First-principles data

[r2SCAN] tetragonal Sn6PdCa in P4/mmm, No. 123: density of states N(E) averaged over approximately E_F ± 0.2 eV = 0.506 states/eV per atom
[vdW-DF-cx] hexagonal Hf2CSb in P6_3/mmc, No. 194: density of states N(E) averaged over approximately E_F ± 0.2 eV = 0.456 states/eV per atom
[optB86b-vdW] tetragonal Sn5CuCo4 in P4/mmm, No. 123: density of states N(E) averaged over approximately E_F ± 0.2 eV = 0.791 states/eV per atom, spin polarization around the Fermi energy = -47.90 %, maximum atom-resolved spin moment = 0.625 μ_B
[mBEEF] tetragonal Ga3NiLa in I4mm, No. 107, +1.5% [001] uniaxial strain: density of states N(E) averaged over approximately E_F ± 0.2 eV = 0.485 states/eV per atom
[rSCAN] rocksalt KS: density of states N(E) averaged over approximately E_F ± 0.2 eV = 3.622 states/eV per atom, Fermi velocity averaged over the Fermi surface = 1.106 10⁵ m/s
[PBEsol] omega-phase Ti: density of states N(E) averaged over approximately E_F ± 0.2 eV = 0.997 states/eV per atom, Fermi velocity averaged over the Fermi surface = 2.280 10⁵ m/s
[OFR2] tetragonal Al4Co3Fe in P4/mmm, No. 123: density of states N(E) averaged over approximately E_F ± 0.2 eV = 0.462 states/eV per atom, spin polarization around the Fermi energy = -35.72 %, maximum atom-resolved spin moment = 0.364 μ_B
[MS-PBEl] hcp Ru, under biaxial strain of -0.8% in the (0001) plane: density of states N(E) averaged over approximately E_F ± 0.2 eV = 0.738 states/eV per atom, Fermi velocity averaged over the Fermi surface = 7.206 10⁵ m/s, energy difference ΔE with respect to the unstrained lattice = 4.218 meV/atom, average in-plane stress (σ_xx + σ_yy)/2 (tensile > 0) = -6.141 GPa
[r2SCAN] cubic GaRhV6 in Pm-3, No. 200, under biaxial strain of -2.25% in the (110) plane: density of states N(E) averaged over approximately E_F ± 0.2 eV = 0.955 states/eV per atom, energy difference ΔE with respect to the unstrained lattice = 15.56 meV/atom, average in-plane stress (σ_xx + σ_yy)/2 (tensile > 0) = -8.438 GPa
[r2SCAN] tetragonal CuCo2CrN in P4/mmm, No. 123: density of states N(E) averaged over approximately E_F ± 0.2 eV = 0.651 states/eV per atom, spin polarization around the Fermi energy = -21.12 %, maximum atom-resolved spin moment = 2.596 μ_B
[LDA] NpS in Fm-3m: density of states N(E) averaged over approximately E_F ± 0.2 eV = 3.095 states/eV per atom, Fermi velocity averaged over the Fermi surface = 1.064 10⁵ m/s, spin polarization around the Fermi energy = 79.53 %, maximum atom-resolved spin moment = 3.118 μ_B; vs experiment: ordered moment 0.7 μB (for Np)
[optPBE-vdW] monoclinic NiCo2Ti3Si3 in Cm, No. 8: density of states N(E) averaged over approximately E_F ± 0.2 eV = 0.585 states/eV per atom
[r2SCAN] rhombohedral ordered Mg0.5Zn0.5La2Ag in R-3m, No. 166, in the MgSc4Ag2Zn lattice: density of states N(E) averaged over approximately E_F ± 0.2 eV = 0.779 states/eV per atom, C11 = 204.0 GPa, C12 = 142.8 GPa, C13 = 99.60 GPa, C33 = 227.7 GPa, C44 = 11.19 GPa
[PBEsol+SOC] cubic GaCo2Fe in Fm-3m, No. 225: density of states N(E) averaged over approximately E_F ± 0.2 eV = 0.301 states/eV per atom, maximum atom-resolved spin moment = 2.717 μ_B, largest absolute orbital contribution to an atom's magnetic moment = 0.051 μ_B
[AM05] hexagonal Ru3PuB2 in P6/mmm, No. 191: density of states N(E) averaged over approximately E_F ± 0.2 eV = 1.384 states/eV per atom, spin polarization around the Fermi energy = 62.94 %, maximum atom-resolved spin moment = 4.716 μ_B
[vdW-DF-C09] orthorhombic Pb4PdPtSr2 in Amm2, No. 38: density of states N(E) averaged over approximately E_F ± 0.2 eV = 0.401 states/eV per atom
[PBEsol] tetragonal Zn4NiPt5 in P4/mmm, No. 123: density of states N(E) averaged over approximately E_F ± 0.2 eV = 0.583 states/eV per atom, maximum atom-resolved spin moment = 0.636 μ_B, magnetocrystalline anisotropy energy (positive for an easy axis) = -0.045 meV/atom, magnetocrystalline anisotropy energy per unit volume (positive values favor an easy axis) = -0.529 MJ/m³, local orbital moment on the most magnetic species = 0.041 μ_B
[mBEEF] Ti2NbMo3 in R-3m: density of states N(E) averaged over approximately E_F ± 0.2 eV = 0.650 states/eV per atom
[LDA] cubic W3Fe in Fm-3m, No. 225: density of states N(E) averaged over approximately E_F ± 0.2 eV = 0.647 states/eV per atom, Fermi velocity averaged over the Fermi surface = 3.114 10⁵ m/s, spin polarization around the Fermi energy = 25.33 %, maximum atom-resolved spin moment = 1.764 μ_B
[r2SCAN] orthorhombic Ga8PtCo in Cmmm, No. 65: density of states N(E) averaged over approximately E_F ± 0.2 eV = 0.460 states/eV per atom
[MS-PBEl] trigonal WHfS2Te2 in P3m1, No. 156: density of states N(E) averaged over approximately E_F ± 0.2 eV = 0.242 states/eV per atom
[TM] tetragonal NbTi2CrN4 in I-4m2, No. 119: density of states N(E) averaged over approximately E_F ± 0.2 eV = 0.450 states/eV per atom, spin polarization around the Fermi energy = 7.59 %, maximum atom-resolved spin moment = 2.466 μ_B
[PBEsol] monoclinic PtBa4SeI2 in P2/m, No. 10, in the Ba4PtSI2 lattice: density of states N(E) averaged over approximately E_F ± 0.2 eV = 0.801 states/eV per atom
[r2SCAN+SOC] monoclinic AuSi4As2 in C2/m, No. 12: density of states N(E) averaged over approximately E_F ± 0.2 eV = 0.270 states/eV per atom